orthorhombic Hf$_2$CuGa (space group Amm2) was studied in HISS, where its computed bandgap energy equals 0.00 eV.
Within DFT (PBEsol), tetragonal SrCaO$_2$ (space group P4/mmm) is found to have an average high-frequency dielectric constant of 3.876, a static refractive index n(0) averaged over directions of 1.969 and a double refraction (n$_e$ − n$_o$) of 0.001.
Within DFT (PBEsol), CsCu2BiCl6 (space group R-3) (-3% uniaxial strain along [0001], other dimensions held) is found to have an energy difference ΔE with respect to the unstrained lattice of 1.672 meV per atom and a uniaxial tensile stress (negative in compression) of -0.562 GPa.
GaSnSe3 (space group P-31m) was studied in rVV10, where its atomic volume equals 27.1 Å³/atom.
1T-TaS2 (space group P-3m1) was studied in HSE06+D3(BJ) (remark: without LO-TO splitting), where its highest-frequency Γ mode without LO–TO splitting equals 400 1/cm. As measured, TaS2 (2H, P63/mmc) has a highest zone-centre phonon of 400 cm⁻¹ (Raman spectroscopy).
Within DFT (PBEsol), trigonal Hg$_3$SSe$_2$ (space group P3m1) (-0.8% uniaxial strain along [11-20]) is found to have an atomic volume of 27.6 Å³/atom.
Within PET-OMat-S (machine-learned potential), hexagonal Ti$_4$AsSiN$_2$ (space group P-6m2) (remark: without LO-TO splitting) is found to have a highest-frequency Γ mode without LO–TO splitting of 545 1/cm.
F (space group R-3m) (at 4.5 GPa) was studied in rVV10, where its atomic volume equals 11.1 Å³/atom.
Within hybrid DFT (HSE06), rhombohedral Sc$_2$SeO (space group R-3m) is found to have a softest optical mode frequency at q = 0 (negative if unstable) of 187.2 1/cm.
Within hybrid DFT (HSE06), Sb4AlNAs4 (space group I-4) (+1% uniaxial strain along [110], other dimensions held) (remark: doubtful) is found to have a computed smallest direct gap of 0.586 eV.
Within DFT (r2SCAN), VB2 (space group R-3m) is found to have an atomic volume of 8.3 Å³/atom. When VB2 (P6/mmm) is measured, the volume is 7.93 Å³/atom (295 K, diffraction).
Lu3Ni2Au (space group P4/mmm) was studied in DFT (r2SCAN), where its atomic volume equals 19.0 Å³/atom.
YInSe3 (space group R3c) was studied in SevenNet-0 (machine-learned potential), where its enthalpy of formation equals -1.14 eV/atom.
tetragonal TiTaCu (space group P4/nmm) was studied in DFT (PBEsol), where its atomic volume equals 15.1 Å³/atom.
Nb4CoIr3 (space group I4/mmm) was studied in DFT (PBEsol), where its computed bandgap energy equals 0.00 eV.
L12 Pt$_3$In (+2.4% uniaxial strain along [001]) was studied in DFT (r2SCAN), where its mass density equals 17.86 g/cm^3, its avg. NN distance r$_{NN}$ equals 2.814 angstrom, its minimum first-shell distance around In equals 2.814 angstrom, its maximum distance from In to its first-shell neighbors equals 2.861 angstrom and its mean lateral strain ε$_{lat}$ equals -0.854 %. When unstrained Pt3In (yixunite, Pm-3m) is measured, the density is 18.33 g/cm³.
tetragonal LaAgOSe (space group P4/nmm) (-2% uniaxial strain along [001]) was studied in DFT (r2SCAN), where its a equals 4.150 angstrom, its c-axis length equals 9.232 angstrom, its mass density equals 7.136 g/cm^3, its avg. NN distance r$_{NN}$ equals 2.576 angstrom, its minimum first-shell distance around O equals 2.393 angstrom and its maximum distance from O to its first-shell neighbors equals 2.393 angstrom. When unstrained LaAgOSe (P4/nmm) is measured, a = 4.125, c = 9.3 Å.
In2Al5P3As4 (space group R3m) (-1.5% uniaxial strain along [0001]) was studied in DFT (r2SCAN) (remark: without LO-TO splitting), where its highest-frequency Γ mode without LO–TO splitting equals 464 1/cm.
Within DFT (r2SCAN), monoclinic Ca$_2$LaBiO$_6$ (space group C2/m) is found to have a mass density of 5.736 g/cm^3, an avg. NN distance r$_{NN}$ of 2.177 angstrom, an a of 10.20 angstrom, a length of lattice vector b of 6.046 angstrom, a c-axis length of 5.882 angstrom and a lattice parameter β (conventional cell) of 123.2 deg.
monoclinic Zr$_3$CN$_2$ (space group Cm) (on the lattice of Nb3CN2) was studied in SOGGA11, where its DOS within ~0.2 eV of E$_F$ equals 0.431 states/eV per atom.
cubic VIr (space group Pm-3m) was studied in DFT (LDA), where its computed bandgap energy equals 0.00 eV.
Within hybrid DFT (HSE06), monoclinic Cd$_3$PCl$_3$ (space group Pm) is found to have a v$_t$ (polycrystal) of 1.462 km s⁻¹ and a Debye temperature from elastic wave velocities of 154.3 K.
Within revPBE0, rhombohedral WMoO$_6$ (space group R3m) (at 2 GPa) is found to have a softest optical mode frequency at q = 0 (negative if unstable) of -32.27 1/cm.
Within DFT (PBEsol), pyrochlore Ca$_2$Ta$_2$O$_7$ (at 2.5 GPa) (remark: without LO-TO splitting) is found to have a highest-frequency Γ mode without LO–TO splitting of 913 1/cm.
Within vdW-DF2, SiBr4 (space group I-42m) (at 4 GPa) (remark: without LO-TO splitting) is found to have a highest-frequency Γ mode without LO–TO splitting of 437 1/cm.
Within DFT (r2SCAN), Ta2VC2 (space group R-3m) is found to have a bulk resistivity at room temperature of 16.2 micro-ohm cm.
Within DFT (PBEsol), orthorhombic MgZn$_2$Se$_3$ (space group Imm2) is found to have a m$_e$* of 0.12 m_0.
Within PBEsol+DMFT, trigonal PdAuNiSn$_2$ (space group P3m1) (-0.5% biaxial strain in the (10-10) plane) is found to have a maximum PM-phase persistent d-shell moment of 0.064 Bohr magnetons, a largest equal-time local magnetic moment of any d shell of 0.958 Bohr magnetons and a quasiparticle mass enhancement of 1.178.
monoclinic MgCdZn$_2$Te$_2$S$_2$ (space group P2) was studied in DFT (PBEsol) (remark: doubtful), where its total (electronic + ionic) dielectric constant equals 10.3.
tetragonal PbTiO$_3$ (space group P4mm) (+4.5% shear strain between [110] and [001]) was studied in DFT (PBEsol) (remark: doubtful: it relaxed to a cell whose proportions differ from the given one's by over 8%), where its softest optical mode frequency at q = 0 (negative if unstable) equals 95.15 1/cm.
tetragonal CdZnO$_2$ (space group I-42d) was studied in r2SCAN0+SOC, where its computed bandgap energy equals 2.39 eV.
orthorhombic ScHf$_4$Ti (space group Amm2) (-2.4% biaxial strain in the (100) plane) was studied in PET-OMat-S (machine-learned potential), where its energy difference ΔE with respect to the unstrained lattice equals 17.01 meV per atom and its avg. in-plane stress (+ = tension) equals -5.364 GPa.